In the lab, BAs (F-43m) shows a band gap of 1.83 eV (zincblende, single crystal, UV-Vis transmission).
Q: What does GLLB-SC give for cubic BAs (F-43m)?
A: The computed E_gap is 1.76 eV.

Q: What does r²SCAN give for Heusler LiIrGa2 (+3% isotropic strain within the (001) plane)?
A: The electronic density of states near the Fermi level (within about 0.2 eV) is 0.362 states/eV per atom, the mean magnitude of the group velocity on the Fermi surface is 8.454 10⁵ m/s and the mean biaxial stress (tension positive) is 2.717 GPa.

Task: estimate the GGA-PBE result for a two-dimensional crystal of Sc2Te3 (uniaxial strain of +1% parallel to the shortest primitive vector).
Answer: computed E_gap 0.60 eV

Task: estimate the GGA-PBEsol result for alpha′-Ag3In (P = 10 GPa).
Answer: lowest zone-center optical phonon frequency (negative if imaginary) 120.1 cm⁻¹